Computed values

Pb5 S4 Se2 Sn1 (space group P-1, no. 2) by PBE => calculated widest gap near the Fermi level 0.282 eV, calculated gap between filled and empty levels 0.282 eV
Ba2 Hf1 O12 Sn2 Zr3 (space group Cm, no. 8) by PBEsol => mean electron effective mass 0.78 m_e
Cd2SeTe (space group Pmn21), (100) surface, 4.4 Å film by PBEsol+D3(BJ) => ionization energy 5.79 eV
orthorhombic germanium(II) sulfide, two-dimensional (2D) nanosheet, 2 layers by LDA => electron affinity 3.65 eV; vs experiment: GeS (Pnma): electron affinity = 4.11 eV (photoemission ionisation energy minus band gap)
cadmium metastannate(0 0 1) (space group Pnma, no. 62), 5.6 Å film by LAK (remark: doubtful: it includes the strain energy of another functional's geometry) => surface energy 1.30 J/m2
C1 Hf2 N1 (space group Pm, no. 6), vanadium atom occupying a Hf lattice site (site 1 of 6), 16.7% V by r²SCAN => density of states within about 0.4 eV of the Fermi level 0.301 states/eV per atom
KLaTi2O6 (space group I-42m), (100) surface, 10.9 Å film by LDA => electron affinity 4.13 eV
Al1 Cu3 In2 O6(1 0 0) (space group C2/m, no. 12), 21.1 Å film by SCAN => electron affinity 5.49 eV